First-principles data

PBEsol+D3(BJ) gives Sb replacing Ge (Sb_Ge) in Ca5GaGe2 (I4/mcm) (1 out of 8) (remark: doubtful: it includes the strain energy of another functional's geometry) a substitutional energy of -0.48 eV.

HSE06 predicts that a film with its surfaces parallel to the (100) planes of Ir3Co (approximately 8 Å thick, with Ni on the outermost Co sites) has a calculated energy gap of 0.00 eV.

HSE03 predicts that the (11-20) facet of Mg3Pd4Al2 (P-3m1) (film 8.7 angstroms in thickness) (remark: doubtful) has a DOS within ~0.2 eV of E_F of 0.406 states/eV per atom.

HSE12s gives the neutral Xe interstitial (Xe_i) in cubic Yb4As3 (28 atoms per supercell) a DOS within ~0.4 eV of E_F of 0.260 states/eV per atom.

OFR2 gives A15 Nb3Sn (Pm-3n) an enthalpy of formation of -0.21 eV per atom. Experimentally, NbSn0.3333 (alloy, Pm-3n) has a formation enthalpy of -21.59 kJ/mol (298 K, Knudsen effusion mass spectrometry at high temperature).

r²SCAN+D3(BJ) gives a neutral Se vacancy (V_Se) (3-fold site) in Al2Se5 (C2/m) (42 atoms per supercell) an average outward displacement of the defect's nearest neighbors of -0.155 angstrom and a displacement d_max of the most displaced host atom of 0.260 angstrom.

PBEsol+DMFT predicts that Ti2FePtN (Cmmm) has a largest long-lived d-shell local moment in the paramagnetic state of 1.020 μ_B, a largest instantaneous d-shell moment m_inst of 2.012 μ_B and a quasi-particle mass in units of the bare band mass of 1.943.

LDA gives a neutral In-on-Ca antisite defect (In_Ca) in Ca3Pd2In3Ge (P31m) (27 atoms per supercell) a DOS within ~0.4 eV of E_F of 0.396 states/eV per atom.